First-principles data

BC8 germanium by GFN1-xTB (tight binding) => density of states N(E) averaged over approximately E_F ± 0.2 eV 0.168 states/eV per atom, Hill shear modulus 33.33 GPa, isotropic Young's modulus in the Voigt–Reuss–Hill (VRH) scheme 85.01 GPa, ΔE relative to P63/mmc 131.5 meV/atom [measured: Ge (Fd-3m): shear modulus = 55 GPa (polycrystal, 298 K), Young's modulus = 138 GPa]
B₄NP₃ [#160] by r2SCAN => volume 10.3 Å^3/atom
Ti₄CP [#119] by PBEsol => density of states N(E) averaged over approximately E_F ± 0.2 eV 0.802 states/eV per atom
SnPb₃TeSe₃ [#8] by PBEsol => formation energy from the elements -0.46 eV atom⁻¹
LiZnN [F-43m] by MACE-MPA-0 (machine-learned potential) (remark: without LO-TO splitting) => highest-frequency Γ mode without LO–TO splitting 473 cm-1
Nb₂CoB₂ [#128] by PBE => volume 11.4 Å^3/atom
TiPdGe [#189], under uniaxial strain of -3% in the [112̄0] direction by AM05 => density of states N(E) averaged over approximately E_F ± 0.2 eV 0.511 states/eV per atom
defect chalcopyrite HgGa2Se4 [I-4], +1.5% uniaxial strain along [001], other dimensions held by CHGNet 0.3.0+D3(BJ) (machine-learned potential) => E_strained − E_unstrained 0.941 meV/atom, σ_uniaxial (tensile > 0) 0.792 GPa
C₃Si [#115], (001) plane strained biaxially by -2% by rSCAN => E_strained − E_unstrained 13.46 meV/atom, mean in-plane stress (negative in compression) -13.86 GPa
GeNbO₃ [#38] by PBE => density of states N(E) averaged over approximately E_F ± 0.2 eV 0.370 states/eV per atom
ordered InP₀.₈As₀.₂ [#44], under uniaxial strain of -1.5% in the [010] direction by SevenNet-l3i5 (machine-learned potential) => volume 26.8 Å^3/atom
ScInSi₂O₇ [#15] by PBEsol => volume 11.8 Å^3/atom
IrSbS [#29] by PET-OMat-S+D3(BJ) (machine-learned potential) => formation energy from the elements -0.60 eV atom⁻¹
wurtzite GaP [P63mc] by MACE-MPA-0 (machine-learned potential) => volume 21.0 Å^3/atom [measured: GaP (F-43m): volume = 20.24 Å³/atom (diffraction)]
calcite-type ScBO3 [R-3c], +1.2% biaxial strain in the (0001) plane by LDA => E_strained − E_unstrained 3.178 meV/atom, mean in-plane stress (negative in compression) 4.374 GPa
rocksalt tin monophosphide, under uniaxial strain of +4.5% in the [001] direction by PET-MAD-S 1.6 (machine-learned potential) (remark: without LO-TO splitting) => highest-frequency Γ mode without LO–TO splitting 124 cm-1